DFT results

formula, space group, system, functional, remark, result, expt.
K2NaAlP2, Ibam, negative charge carriers (e⁻), r2SCAN + SOC, -, Seebeck coefficient at 300 K (doping 1e+18 per cm³) -494 μV/K; Seebeck coefficient at 300 K (doping 1e+19 per cm³) -299 μV/K; Seebeck coefficient at 300 K (doping 1e+20 per cm³) -125 μV/K; Seebeck coefficient at 300 K (doping 1e+21 per cm³) -44 μV/K, -
ordered W0.5Mo0.5, Fd-3m, -, r2SCAN meta-GGA, without LO-TO splitting, top optical phonon 218 cm⁻¹, -
Ba2Fe3O8, P-1, -, r2SCAN+U, -, "rms displacement at 298 K (O, a) 0.094 Å; rms displacement at 298 K (O, b) 0.098 Å; rms displacement at 298 K (O, c) 0.099 Å", -
CuPt2S4, P2/m, positive charge carriers (holes), HSE06 + SOC, -, Seebeck coefficient at 300 K (doping 1e+18 per cm³) 563 μV/K; Seebeck coefficient at 300 K (doping 1e+19 per cm³) 373 μV/K; Seebeck coefficient at 300 K (doping 1e+20 per cm³) 229 μV/K; Seebeck coefficient at 300 K (doping 1e+21 per cm³) 74 μV/K, -
6R-CaSi2, -, -, r2SCAN meta-GGA, without LO-TO splitting, top optical phonon 449 cm⁻¹, "highest zone-centre phonon 415 cm⁻¹ (layered Zintl phase, powder, Raman spectroscopy)"
RbNaTiO3, C2/c, negative charge carriers (e⁻), r2SCAN + SOC, -, Seebeck coefficient at 600 K (doping 1e+18 per cm³) -713 μV/K; Seebeck coefficient at 600 K (doping 1e+19 per cm³) -514 μV/K; Seebeck coefficient at 600 K (doping 1e+20 per cm³) -318 μV/K; Seebeck coefficient at 600 K (doping 1e+21 per cm³) -136 μV/K, -
BaCu2Ga, R-3m, -, r2SCAN meta-GGA, -, phonon energy below which half of the resistivity at 77 K lies 7.5 meV, -
LaFeTeO6, P-31c, -, r2SCAN+U, -, energy above hull 0.0 meV/atom; density 5.67 g/cm³; formation energy with spin-orbit coupling -2.189 eV/atom, -
stannite Cu2HgGeS4, I-42m, -, r2SCAN meta-GGA, -, Frohlich binding (hole) 13 meV; Frohlich binding (electron) 5 meV, -
Cd3BeSe4, P-43m, negative charge carriers (e⁻), r2SCAN + SOC, -, Seebeck coefficient at 900 K (doping 1e+18 per cm³) -393 μV/K; Seebeck coefficient at 900 K (doping 1e+19 per cm³) -205 μV/K; Seebeck coefficient at 900 K (doping 1e+20 per cm³) -71 μV/K, -
SrCaZnAs2, Cmc21, -, HSE06 + SOC, -, undoped Seebeck coefficient (600 K) -269 μV/K; undoped Seebeck coefficient (900 K) -215 μV/K, -
V2SiO4, Pnma, -, r2SCAN+U, without LO-TO splitting, top optical phonon 965 cm⁻¹, -